First-principles data

At the PBE level, WC-type WN (-3% (0001) biaxial strain) shows a mean density of states in a window of roughly ±0.2 eV centred on E_F of 0.511 states/eV per atom, an average Fermi velocity of 7.299 10⁵ m/s, an E_strain of 40.33 meV/atom and a direction-averaged in-plane stress σ_ip (positive for tension) of -22.05 GPa. At the PBE level, WCrN [P4/nmm] shows a lattice constant a of 2.973 angstrom, a c-axis lattice parameter of 7.326 angstrom, a mass density of 12.82 g cm⁻³, an average distance from each atom to its closest neighbor of 2.068 angstrom, a shortest Cr nearest-neighbour distance of 2.032 angstrom and a longest Cr–X distance (X = first-shell neighbor) of 2.032 angstrom. At the LDA level, GeSiC2 [P-6m2] (-0.75% biaxial strain in the (0001) plane) shows an E_strain of 3.720 meV/atom and a direction-averaged in-plane stress σ_ip (positive for tension) of -5.460 GPa. According to PBE, AlB2-type HfB2 [P6/mmm] (remark: without LO-TO splitting) has a maximum zone-center phonon frequency (no LO-TO splitting) of 805 cm⁻¹. According to WC, V [Im-3m] has a mean atomic volume of 13 Å³/atom. Measurements on it find a volume of 13.83 Å³/atom (diffraction). According to SCAN, Ti₂Ta₃Nb₃C₄ [P3m1] ([0001] axis strained uniaxially by -0.5%) has a mean density of states in a window of roughly ±0.4 eV centred on E_F of 0.515 states/eV per atom. According to vdW-DF-C09, a two-dimensional structure of GeTe has a computed E_gap of 0.8 eV. At the r2SCAN level, TaWTe8 [P422] (-0.5% uniaxial strain along [001]) shows a mean density of states in a window of roughly ±0.2 eV centred on E_F of 0.308 states/eV per atom.